We ran DFT-r2SCAN on CuAsTe (Pnma) and found that its modulus of rigidity is 23.1 GPa, its modulus of elasticity is 61.5 GPa, its Poisson's ratio ν is 0.33, its ρ is 5.96 g/cc, its bulk modulus is 60.1 GPa and its universal elastic anisotropy index is 0.91.
When orthorhombic DyFeC₂ (Amm2) is calculated with DFT-r2SCAN, the modulus of rigidity is 96.6 GPa, the modulus of elasticity is 240 GPa, the Poisson's ratio ν is 0.24, the ρ is 8.16 g/cc, the bulk modulus is 145 GPa and the universal elastic anisotropy index is 0.47.
When monoclinic WMoNiP₃ (C2/m) is calculated with DFT-r2SCAN, the modulus of rigidity is 109 GPa, the modulus of elasticity is 278 GPa, the Poisson's ratio ν is 0.28, the ρ is 8.52 g/cc, the bulk modulus is 205 GPa and the universal elastic anisotropy index is 0.59.
We ran DFT-r2SCAN on orthorhombic TbNiGa₄ (Cmcm) and found that its modulus of rigidity is 53.5 GPa, its modulus of elasticity is 136 GPa, its Poisson's ratio ν is 0.27, its ρ is 8.18 g/cc, its bulk modulus is 98.6 GPa and its universal elastic anisotropy index is 0.25.
Measurements on HgTe (F-43m) find a shear modulus of 14.6 GPa (290 K, Hill average from single-crystal stiffnesses), a Young's modulus of 39.4 GPa (290 K, Hill average from single-crystal stiffnesses) and a Poisson's ratio of 0.344 (isotropic average of measured elastic constants). Measurements on HgTe (sphalerite, F-43m) find a density of 8.0855 g/cm³ (298 K, X-ray density). Measurements on HgTe (zincblende, F-43m) find a bulk modulus of 42.3 GPa. We ran r2SCAN+rVV10 on wurtzite mercury telluride and found that its modulus of rigidity is 12.8 GPa, its modulus of elasticity is 34.9 GPa, its Poisson's ratio ν is 0.36, its ρ is 7.84 g/cc, its bulk modulus is 42.8 GPa and its universal elastic anisotropy index is 0.38.
When orthorhombic La₂MnScS₅ (Cmc2₁) is calculated with DFT-r2SCAN, the modulus of rigidity is 36.3 GPa, the modulus of elasticity is 93.7 GPa, the Poisson's ratio ν is 0.29, the ρ is 4.57 g/cc, the bulk modulus is 73.8 GPa and the universal elastic anisotropy index is 0.31.
We ran DFT-r2SCAN on tetragonal HfFeIn₅ (P4/mmm) and found that its modulus of rigidity is 33.1 GPa, its modulus of elasticity is 87.2 GPa, its Poisson's ratio ν is 0.32, its ρ is 8.98 g/cc, its bulk modulus is 79.2 GPa and its universal elastic anisotropy index is 0.16.
We ran DFT-r2SCAN on orthorhombic Ir₂NiGe (Fmmm) and found that its modulus of rigidity is 95.5 GPa, its modulus of elasticity is 256 GPa, its Poisson's ratio ν is 0.34, its ρ is 16.2 g/cc, its bulk modulus is 263 GPa and its universal elastic anisotropy index is 0.44.